Calculated properties

| crystal | space group | system | theory | remark | result | experiment |
|---|---|---|---|---|---|---|
| HfSSe | P3m1 | - | r2SCAN+D3(BJ) | - | cell volume per atom 23.8 Å³/atom | - |
| TiSnO4 | I-4m2 | +1.5% biaxial strain in the (001) plane | DFT (PBEsol) | - | E(ε) − E(0) 3.912 meV/atom; average in-plane normal stress (+ tensile, − compressive) 3.465 GPa | - |
| TiRhPtIn | I4̄m2 | - | PET-OMat-S (machine-learned potential) | - | VRH shear modulus G 63.96 GPa; Hill-averaged Young's modulus 170.4 GPa; elastic tensor component C11 209.4 GPa; elastic tensor component C12 146.0 GPa; elastic tensor component C13 137.7 GPa; elastic tensor component C33 267.2 GPa | - |
| PbGeO4 | P-421m | - | PET-OMAD-S (machine-learned potential) | - | VRH shear modulus G 71.55 GPa; Hill-averaged Young's modulus 187.3 GPa; elastic tensor component C11 187.6 GPa; elastic tensor component C12 126.8 GPa; elastic tensor component C13 136.4 GPa; elastic tensor component C33 368.4 GPa | - |
| orthorhombic SiS2 | Ibam | -3% uniaxial strain along [100] | r2SCAN+D3(BJ) | without LO-TO splitting | highest Γ-point phonon frequency 627 cm⁻¹ | unstrained SiS2 (bulk chain structure of edge-sharing tetrahedra, Ibam): highest zone-centre phonon 630 cm⁻¹ (Raman) |
| SnSi3 | P3m1 | -3% uniaxial strain along [0001] | PET-OMat-S (machine-learned potential) | - | E(ε) − E(0) 9.895 meV/atom; uniaxial stress σ (positive in tension) -4.488 GPa | - |
| ordered TiS₀.₅SeTe₀.₅ | P3m1 | - | BEEF-vdW | - | cell volume per atom 24.5 Å³/atom | - |
| YAsS₂ | Cm | - | DFT (PBEsol) | - | calculated E_gap 1.04 eV | - |
| FeRu3Ga12 | Amm2 | +3.6% biaxial strain in the (001) plane, other dimensions held | PET-MAD-S 1.6 (machine-learned potential) | - | E(ε) − E(0) 31.44 meV/atom; average in-plane normal stress (+ tensile, − compressive) 7.628 GPa | - |
| NbMo4Si | Amm2 | - | vdW-DF3-opt1 | - | enthalpy of formation -0.11 eV atom⁻¹ | - |
| ordered Ga₀.₅Al₀.₅As₀.₅Sb₀.₅ | Pmm2 | under biaxial strain of -1% in the (001) plane | HSE06 hybrid DFT | - | calculated E_gap 0.82 eV | - |
| NbTiS4 | P-1 | - | PBEsol+DMFT | - | largest local d moment surviving at long times in the paramagnet 0.139 μ_B; largest instantaneous d-electron local moment 1.666 μ_B; quasiparticle mass enhancement 1.113 | - |